First-principles data

| compound | symmetry | case | functional | remark | result | lab value |
|---|---|---|---|---|---|---|
| HoGaPO | P63/mmc | - | DFT-HSE06 | 4f levels left out | computed Eg (direct) 2.70 eV; computed band gap with SOC 2.07 eV | - |
| W2SeS3 | Cmce, #64 | - | DFT-r2SCAN | - | net magnetization 0.00 μB/atom | - |
| Ti3CdTlB4 | P3m1, #156 | - | DFT-r2SCAN | - | heat of formation -0.69 eV per atom | - |
| h-TiAl2 | - | H_i defect | DFT-r2SCAN | - | interstitial hydrogen binding energy -0.17 eV; volume occupied by a single inserted H atom 1.7 Å3; change in total magnetic moment of the cell on adding one H atom 0.00 μ_B | - |
| paracostibite cobalt antimony sulfide | - | - | DFT-r2SCAN | - | V/N 16.8 Å^3/atom | volume 16.90 Å³/atom (diffraction) |
| r-boron monosulfide | R-3m, #166 | (0001) face | r2SCAN+rVV10 | - | γ_surf 0.15 J/m2 | - |
| CsCuSnS3 | P-4m2, #115 | - | r2SCAN+rVV10 | - | V/N 25.6 Å^3/atom | - |
| Ti3VIr2O | Fd-3m | (331) surface | DFT-r2SCAN | - | γ_surf 2.55 J/m2 | - |
| RbLiSc2O4 | P63/mmc, #194 | (0001) face | band alignment in G0W0 (on r2SCAN's bands) | - | ionisation energy of the most stable surface (G₀W₀) 2.45 eV; G0W0 electron affinity -3.68 eV | - |
| MnFe3Si4 | Im-3m, #229 | - | DFT-r2SCAN | - | B0 269 GPa | - |
| Sr7CuSn8O24 | P4mm, #99 | - | r2SCANh | - | V/N 13.2 Å^3/atom | - |
| Co3CuGe4 | Pm, #6 | - | DFT-PBEsol | - | B0 158 GPa | - |
| Th3Ni3As4 | I-43d, #220 | - | r2SCAN+rVV10 | - | density 10.14 g/cc; energy above the convex hull of competing phases -53 meV atom⁻¹; E_coh per atom 5.79 eV per atom | - |
| Li3YSb2 | P-3m1, #164 | - | r2SCAN+rVV10 | - | V/N 21.1 Å^3/atom | - |
| CaY(BO3)(CO3) | P2/c, #13 | - | DFT-HSE06 | - | computed Eg (direct) 6.53 eV | - |
| InGeAsO6 | P321, #150 | - | r2SCAN+rVV10 | - | net magnetization 0.00 μB/atom | - |
| Tl3GeS3 | C2/m, #12 | - | vdW-DF3-opt2 | - | density 5.54 g/cc | - |
| GdIrTe | P4/nmm, #129 | - | a learned potential, on a structure that the potential relaxed and DFT didn't | - | V_MLIP (MLIP-relaxed geometry, not DFT-relaxed) 23.68 Å^3/atom; MLIP formation energy (MLIP-relaxed structure, no DFT relaxation) -0.726 eV per atom; energy relative to competing phases from a machine-learning potential, on a geometry optimized with the potential but not with DFT 437 meV atom⁻¹ | - |
| PbCdTeO6 | P321, #150 | - | DFT-r2SCAN | - | density 7.56 g/cc; E_coh per atom 3.74 eV per atom | - |
| Hf7Pd35Te12 | C2/m, #12 | (010) face | DFT-r2SCAN | - | γ_surf 0.07 J/m2 | - |
| KYCd2S4 | R3m, #160 | - | r2SCAN+rVV10 | - | net magnetization 0.00 μB/atom | - |
| Al2GeTe | P3m1, #156 | - | DFT-r2SCAN | - | computed electronic band gap 0.00 eV | - |
| BaNiO3 | R-3m | - | DFT-r2SCAN | - | V/N 12.9 Å^3/atom | BaNiO3 (P63mc): volume 13.20 Å³/atom (diffraction) |
| Nb2MoO8 | Cm | (100) surface | DFT-r2SCAN | may be polar | γ_surf 0.81 J/m2 | - |